1. Zr3PtGa5 (P-62m): LAK density of states within about 0.2 eV of the Fermi level 0.528 states/eV per atom
2. RbIO3 (Pmn21): GW (G0W0 from r2SCAN) calculated smallest direct gap 3.953 eV, median energy of the optical transitions 8.721 eV [measured: RbIO3 (R3m): band gap 4.0 eV (powder)]
3. Ag2ZnVTe4 (I-4): PBEsol+SOC density of states within about 0.2 eV of the Fermi level 0.365 states/eV per atom, largest spin moment on one atom 1.303 μB, largest orbital moment on one atom, in size 0.019 μB
4. Co (Pm-3n): HSE volume 11.8 Å³/atom [measured: Co (Fm-3m): volume 11.13 Å³/atom (diffraction)]
5. α-As2Te3 (C2/m), -4.5% uniaxial strain along [001]: r2SCAN+D3(BJ)+SOC volume 28.5 Å³/atom [measured: unstrained As2Te3 (C2/m): volume 28.35 Å³/atom (300 K, diffraction)]
6. In6LuScO2 (Fm-3m): GGA-PBEsol volume 20.8 Å³/atom
7. Sc2InS (R-3m): GGA-PBEsol lowest optical phonon at the zone centre (negative if imaginary) 102.3 cm⁻¹, resistivity from phonons at 300 K (in the basal plane) 20.61 μΩ cm, resistivity from phonons at 300 K (along c) 35.42 μΩ cm, electron-phonon coupling constant λ 0.267, electrons' mean free path at 300 K 7.605 nm
8. Li3H3I2ClBr3 (Cm): r²SCAN electron effective mass 0.51 m_e
9. InGa5B2P8 (R3m): r²SCAN density 4.058 g/cm³, mean distance to the nearest neighbour 2.227 Å, lattice constant a 3.742 Å, lattice constant c 74.19 Å, mean distance from the P site to its first shell of neighbours 2.301 Å
10. Rh3Cu2In (P4/mmm): PET-OMat-S (machine-learned potential) lowest optical phonon at the zone centre (negative if imaginary) 98.81 cm⁻¹
11. CdHgTeSe (Cm): HSE electron effective mass 0.05 m_e
12. CaPt5Bi6 (R32): PET-OMat-S (machine-learned potential) highest zone-centre vibration of the computed cell 160.8 cm⁻¹
13. TiSn3S6Te2 (P3m1): optB88-vdW density of states within about 0.4 eV of the Fermi level 0.313 states/eV per atom
14. BeZn3S3Te (P3m1): PET-MAD-S 1.6 (machine-learned potential) shear modulus (Hill average) 32.22 GPa, Young's modulus (Hill average) 83.55 GPa, elastic constant C11 108.1 GPa, elastic constant C12 48.35 GPa, elastic constant C13 39.28 GPa, elastic constant C33 150.0 GPa
15. Ir2Rh2Cu (Cm), P = 10 GPa: GGA-PBEsol volume 13.0 Å³/atom
16. La4SnSe3 (I4/mmm), +1.6% uniaxial strain along [100], other dimensions held: MACE-MPA-0 (machine-learned potential) lowest optical phonon at the zone centre (negative if imaginary) 61.01 cm⁻¹